Calculated properties

[r2SCAN+rVV10] CoO2H in P212121: volume = 6.7 Å^3/atom [experiment: CoO2H (P63/mmc): volume = 7.77 Å³/atom (diffraction)]